Computed values

Q: What does PBE+D3 give for hexagonal Laves phase ZrAl2?
A: The cell length a is 5.236 Å and the c is 8.655 Å.
Experiment gives ZrAl2 (P63/mmc) a = 5.282, c = 8.748 Å (Zn2Mg type).

Task: estimate the optB88-vdW result for rutile TiO2 [P42/mnm].
Answer: heat of formation -3.32 eV atom⁻¹
When it is measured, the formation enthalpy is -944 kJ/mol (rutile, 298 K).

Task: estimate the DFT-r2SCAN result for Ti3GeC2 MAX phase.
Answer: cohesive energy E_coh 6.47 eV atom⁻¹

Task: estimate the revTPSS result for SiP2O7 [Pa-3] (remark: without LO-TO splitting).
Answer: ω_max(Γ) 1332 cm⁻¹
Measurements on it find a highest zone-centre phonon of 1234 cm⁻¹ (cubic, polycrystal, Ag mode, Raman spectroscopy).

Task: estimate the revTPSS result for B20 FeGe.
Answer: calculated Eg 0.00 eV
When it is measured, the band gap is 0 eV (a metal, no gap).

Q: What does r2SCANh give for fluorite-type SrCl2 [Fm-3m]?
A: The C33 is 74.0 GPa, the C44 is 10.0 GPa and the C66 is 10.0 GPa.
In the lab, SrCl2 (Fm-3m) shows a C44 of 9.72 GPa (195 K, ultrasonic pulse echo).

Task: estimate the vdW-DF-cx result for monoclinic KEuPSe4 [P21/m].
Answer: total magnetic moment per atom 0.99 μB per atom

Task: estimate the evGW0 result for beta-Ga2O3 [C2/m] (on the r2SCAN structure).
Answer: calculated Eg^dir 5.21 eV
Measurements on it find a smallest direct gap of 4.9 eV (β, ARPES).

Task: estimate the r2SCAN+rVV10 result for Tl2Ba2CaCu2O8 [I4/mmm].
Answer: cell length a 3.829 Å and c 29.780 Å
When it is measured, a = 3.855, c = 29.318 Å (O8+delta).

Task: estimate the HSE06+D3 result for tetragonal BaO2 [I4/mmm].
Answer: cell length a 3.764 Å and c 6.763 Å
Experimentally, BaO2 (I4/mmm) has a = 3.815, c = 6.851 Å (tetragonal CaC2 type, 298 K).

Q: What does r2SCANh give for columbite MgNb2O6?
A: The heat of formation is -3.01 eV atom⁻¹.
Experiment gives it a formation enthalpy of -2576 kJ/mol (powder, DSC heat of reaction of MgO with Nb2O5).

Q: What does vdW-DF3-opt2 give for SrGeO3 [Pm-3m]?
A: The cell volume per atom is 11.2 Å^3/atom.
In experiments on SrGeO3 (C2/c), the volume is 15.91 Å³/atom (293 K, diffraction).

Task: estimate the vdW-DF2 result for wurtzite MgTe [P63mc].
Answer: heat of formation -1.03 eV atom⁻¹
Experimentally, MgTe (P63mc) has a formation enthalpy of -209.2 kJ/mol (wurtzite, 298 K).

Q: What does r2SCANh give for tetragonal TbB4 [P4/mbm]?
A: The heat of formation is -0.68 eV atom⁻¹.

Task: estimate the DFT-r2SCAN result for ThCr2Si2-type BaPd2As2 [I4/mmm].
Answer: heat of formation -0.83 eV atom⁻¹

Task: estimate the vdW-DF2 result for rutile MnF2 [P42/mnm] (remark: in its own antiferromagnetic order).
Answer: total magnetic moment per atom 0.00 μB per atom

Task: estimate the PET-MAD (a learned potential that was trained on r2SCAN), at its own relaxed structure and not DFT's result for Re2Al [I4/mmm].
Answer: heat of formation -0.30 eV atom⁻¹

Task: estimate the PBE0 result for orthorhombic SiSe2.
Answer: cell length a 6.523 Å, cell parameter along the b axis 11.157 Å and c 5.889 Å
As measured, it has a = 5.998 Å (structure determination, on the paper's own axes).

Task: estimate the DFT (LDA) result for tetragonal Sc2Co [I4/mcm].
Answer: cell volume per atom 17.1 Å^3/atom
When Sc2Co (I4/mcm) is measured, the volume is 19.04 Å³/atom (diffraction).

Q: What does revPBE+D3 give for C14 ScFe2?
A: The cell volume per atom is 13.4 Å^3/atom.
In experiments on ScFe2 (Fd-3m), the volume is 14.53 Å³/atom (diffraction).

Task: estimate the DFT-HSE06 result for hexagonal WB4 [P63/mmc].
Answer: cell volume per atom 8.2 Å^3/atom

Task: estimate the DFT-r2SCAN result for inverse Heusler Fe2CoGa.
Answer: cell volume per atom 11.8 Å^3/atom
Measurements on Fe2CoGa (Fm-3m) find a volume of 11.99 Å³/atom (diffraction).

Task: estimate the HSEsol result for double perovskite Sr2AlNbO6.
Answer: optical dielectric constant 4.06

Task: estimate the DFT-r2SCAN result for wakefieldite (YVO4).
Answer: heat of formation -3.27 eV atom⁻¹